First-principles data

At the PET-OMAD-S (machine-learned potential) level, K10N3Br in #187 shows a volume of 35.6 Å³ per atom.
At the DFT-PBEsol level, KLaSn2O6 in #123 (sheared by +4.5% between the [110] and [001] axes) shows an E_strained − E_unstrained of 6.459 meV/atom and a tangential stress of 3.528 GPa.
According to SevenNet-0 (machine-learned potential), Ba2SrTi3O9 in #25 (remark: without LO-TO splitting) has a highest-frequency Γ mode without LO–TO splitting of 717 cm-1.
At the DFT-PBE level, Ta2O5 in I4/mmm shows a volumetric mass density of 5.436 g/cm^3, an average nearest-neighbour interatomic distance of 1.923 Å, an a of 5.295 Å, a unit cell dimension c of 9.631 Å and a shortest Ta nearest-neighbor distance of 1.900 Å. Experimentally, Ta2O5 (β, orthorhombic) has a density of 8.18 g/cm³.
At the DFT-PBE level, ordered W0.5Mo0.5O3 in #85 (remark: doubtful) shows a hole effective mass (harmonic mean over directions) of 3.154 m₀.
According to hybrid DFT (HSE06), ZrTi3O8 in P2/m (-1% biaxial strain in the (010) plane) has a calculated direct band gap of 3.621 eV.
At the DFT-PBE level, Cs2AgPCl6 in #123 (pressurized to 6 GPa) shows an a of 4.901 Å, a unit cell dimension c of 10.13 Å, a volumetric mass density of 4.214 g/cm^3, an average nearest-neighbour interatomic distance of 2.614 Å and a mean P-site bond distance (CN = 6) of 2.407 Å.
At the DFT (r2SCAN) level, a sheet of NbSSe shows an electronic density of states near the Fermi level (within about 0.2 eV) of 0.876 states/eV per atom.
According to MACE-MPA-0 (machine-learned potential), Sr3Zr2O7 in #139 has a volume of 15.5 Å³ per atom.
At the GFN1-xTB (tight binding) level, titania in #227 (-1.5% (001) biaxial strain) shows a volume of 21.0 Å³ per atom. Measurements on unstrained TiO2 (P42/mnm) find a volume of 10.38 Å³/atom (diffraction).
According to DFT-PBE, ZrTiI8 in P2 has a calculated bandgap of 1.04 eV.
At the DFT-PBE level, B2 NiGa in Pm-3m shows a volume of 12.4 Å³ per atom. Experiment gives it a volume of 12.09 Å³/atom (diffraction).
At the MACE-MPA-0 (machine-learned potential) level, TiAlCo4 in #216 shows a volume of 12.1 Å³ per atom.
At the PET-MAD-S 1.6 (machine-learned potential) level, Li2BiAsF12 in P-1 shows a formation energy of -2.48 eV/atom.
At the DFT (r2SCAN) level, CsTlPtCl3Br3 in #160 shows a formation energy of -1.17 eV/atom.
At the DFT (r2SCAN) level, LaBiAl2O6 in #132 shows a CBM effective mass of 0.48 m₀.